Computed values

Sn2ZrS6 (C2/m, monoclinic), (001) in-plane biaxial strain of -1.5% by rev-vdW-DF2 -> hole mass (harmonic mean over directions) 0.989 m_e, energy relative to the unstrained cell 4.853 meV/atom, mean in-plane stress, positive in tension -2.191 GPa
GeSi3 (R3m) by GFN1-xTB (tight binding) (remark: without LO-TO splitting) -> highest zone-center phonon 442 cm⁻¹; vs observed: Si0.75Ge0.25 (diamond-type random alloy, Fd-3m): highest zone-centre phonon = 502 cm⁻¹ (film, 300 K, Raman scattering)
CuPt-ordered In0.5Al0.5P (R3m, rhombohedral), (0001) in-plane biaxial strain of -4.5% by GFN1-xTB (tight binding) -> energy relative to the unstrained cell 43.18 meV/atom, mean in-plane stress, positive in tension -6.849 GPa
SiO2 (silicon(IV) oxide) (Cmce, orthorhombic) by HSE06@PBE -> theoretical band gap 7.19 eV; vs observed: SiO2 (quartz, P3121): band gap = 9.0 eV (approximate)
VTaLiNaO6 (R3, rhombohedral) by DFT (LDA) -> lattice constant a 5.153 Å, lattice constant c 13.36 Å, density 5.803 g/cm³, mean distance to the nearest neighbour 1.879 Å, shortest distance from V to its first shell of neighbours 1.741 Å, longest distance from V to its first shell of neighbours 1.741 Å
Cd2In2O5, sheet by RPBE -> electron affinity 6.51 eV
B2 RuTi by DFT-PBEsol -> volume 14.1 Å³ per atom; vs observed: volume = 14.47 Å³/atom (diffraction)
WSe3 (tungsten triselenide) (Pm-3m, cubic) by DFT (r2SCAN) -> elastic constant C44 19.50 GPa, Poisson's ratio (Hill average) 0.320, longitudinal speed of sound in a polycrystal 4.651 km/s, transverse speed of sound in a polycrystal 2.393 km/s, elastic Debye temperature 257.8 K
ordered In0.5Al0.5Sb (P-4m2, tetragonal) by DFT-PBE (remark: without LO-TO splitting) -> highest zone-center phonon 302 cm⁻¹
MoSn2 (P6222) by DFT (LDA) -> density 9.863 g/cm³, mean distance to the nearest neighbour 2.859 Å, lattice constant a 5.143 Å, lattice constant c 7.351 Å, mean distance from the Sn site to its 10 nearest neighbours 2.929 Å
W2HfS3Se3, atomically thin sheet, biaxially strained in plane by +0.5% by HSE06@PBE -> theoretical band gap 0.76 eV
B1 lead monotelluride by hybrid DFT (HSE06) -> theoretical smallest direct gap 1.196 eV; vs observed: smallest direct gap = 0.32 eV (rocksalt, 300 K, direct)